Simulation summary

At the PET-OMAD-S (machine-learned potential) level, ordered Mg$_2$Sn$_{0.75}$Ge$_{0.25}$ (Pm-3m) shows a volume of 24.5 Å³/atom. At the HSE level, Hf2RuCu (P4/mmm) shows a theoretical band gap of 0.00 eV. At the HSE level, Cu$_2$GeS$_2$Te (Imm2) (uniaxial [010] strain of +2%) shows a theoretical band gap of 1.11 eV. According to B1WC, TlCl$_2$Br (Cm) (at a pressure of 4.5 GPa) has a theoretical smallest direct gap of 2.868 eV. At the HSE level, anti-CdCl2-type yttrium hypocarbide shows a volume of 23.1 Å³/atom. As measured, it has a volume of 22.71 Å³/atom (diffraction). According to HSE, LiLuNiSn (F-43m) (biaxially strained by +2% in the (001) plane) (remark: without LO-TO splitting) has a top optical phonon of 371 cm-1. According to MN12-SX, RbIF2 (C2/m) has a theoretical band gap of 3.25 eV. At the GGA-PBEsol level, Mo$_2$RuIr$_5$Al$_4$ (I4/mmm) shows a density of states within about 0.4 eV of the Fermi level of 0.320 states/eV per atom, a shear modulus (Hill average) of 156.2 GPa, a Young's modulus (Hill average) of 393.2 GPa, a highest zone-centre vibration of the computed cell of 382.9 cm⁻¹, a Poisson's ratio (Hill average) of 0.259 and a longitudinal speed of sound in a polycrystal of 5.904 km/s. According to PBEsol+D3(BJ), Cu2HgSiSe4 (I-42m) (remark: doubtful: the gap is so narrow that the bands may be crossed or inverted) has a theoretical band gap of 0.02 eV. At the HSE level, Ta$_4$Zr$_2$C$_3$ (P31m) shows an energy of formation of -0.71 eV/atom. At the r2SCAN+SOC level, Mo3WO12 (Cm) (+2.4% biaxial strain in the (001) plane) shows an energy relative to the unstrained cell of 4.955 meV/atom and a mean in-plane stress, positive in tension of 1.687 GPa. According to r²SCAN, YAl$_3$O$_6$ (R-3) has a density of 4.212 g/cm³, a mean distance to the nearest neighbour of 1.904 Å, a lattice constant a of 5.148 Å, a lattice constant c of 13.70 Å and a mean distance from Al to its 6 nearest neighbours of 1.948 Å. According to WC, AgGaGeSe4 (I-4) has a mean electron mass of 0.11 m_e. According to r²SCAN, HfTiNbAu (P4mm) has a density of states within about 0.2 eV of the Fermi level of 0.982 states/eV per atom and a mean Fermi velocity of 3.767 10⁵ m/s. According to SOGGA11, In4Se5S (Cm) (-1.2% uniaxial strain along [010]) has a theoretical band gap of 1.03 eV. According to HSE06+BSE, LiKO (R3m) has a binding energy of the lowest direct exciton of 0.748 eV, an energy of the lowest bright exciton of 2.652 eV and a refractive index at 589 nm with excitons of 2.029. According to PET-MAD-S 1.6 (machine-learned potential), Na$_2$ZnGeSe$_4$ (Pc) has a bulk modulus of 20 GPa. According to GGA-PBEsol, Hf$_2$CrN$_3$ (Immm) (biaxially strained by +1.5% in the (001) plane) has a density of states within about 0.2 eV of the Fermi level of 0.297 states/eV per atom, a spin polarisation near the Fermi level of -25.90 %, a largest spin moment on one atom of 2.200 μB, an energy relative to the unstrained cell of 7.090 meV/atom and a mean in-plane stress, positive in tension of 7.074 GPa. According to r²SCAN, zirconium monotelluride (ZrTe) (P4/nmm) has a density of states within about 0.4 eV of the Fermi level of 0.563 states/eV per atom and a highest zone-centre vibration of the computed cell of 198.3 cm⁻¹. According to r²SCAN, ordered In$_{0.5}$Al$_{0.5}$P (P-4m2) (biaxially strained by -1.5% in the (100) plane) has a static permittivity of 10.8. According to LDA, Li4AgI5 (R3m) has a volume of 30.6 Å³/atom. At the PET-OMAD-S (machine-learned potential) level, Rb$_2$ZrCl$_2$I$_4$ (C2/m) ((001) plane strained biaxially by +1.5%, remaining dimensions unchanged) shows an energy relative to the unstrained cell of 1.425 meV/atom and a mean in-plane stress, positive in tension of 0.384 GPa. At the optB88-vdW level, Bi$_2$SeTe$_2$ (C2/m) shows a volume of 34.7 Å³/atom. At the r²SCAN level, CrSnO$_2$ (P6$_3$/mmc) (biaxially strained by -0.75% in the (11-20) plane) shows a density of states within about 0.2 eV of the Fermi level of 0.100 states/eV per atom, a spin polarisation near the Fermi level of 4.68 %, a largest spin moment on one atom of 2.621 μB, an energy relative to the unstrained cell of 1.285 meV/atom and a mean in-plane stress, positive in tension of -2.190 GPa. At the r²SCAN level, CsNaPH (P3m1) (at 3 GPa) shows a volume of 23.9 Å³/atom. According to LDA, CdIn$_4$P$_4$Se (R3m) has a theoretical band gap of 0.20 eV. At the HSE level, In$_2$Ga$_3$N$_3$As$_2$ (R3m) shows a theoretical band gap of 0.00 eV. According to GGA-PBEsol, ZrNiSi4 (R-3m) has a phonon-limited resistivity at 300 K of 27.4 μΩ cm. According to r²SCAN, barium metatitanate (BaTiO$_3$) (C222$_1$) has a theoretical band gap of 2.51 eV. When BaTiO3 (P4mm) is measured, the band gap is 3.3 eV (n-type). According to MACE-MPA-0 (machine-learned potential), Mn$_2$FeIn (P4/mmm) (remark: doubtful: it relaxed to a cell whose proportions differ from the given one's by over 8%) has an energy of formation of 0.20 eV/atom. According to RS-DDH, SbP$_3$O$_4$F$_4$ (P1) has a theoretical band gap of 5.92 eV. According to SevenNet-l3i5 (machine-learned potential), ordered Ba$_{0.5}$Sr$_{0.5}$HfO$_3$ (R3) has a transverse speed of sound in a polycrystal of 2.577 km/s and an elastic Debye temperature of 342.4 K.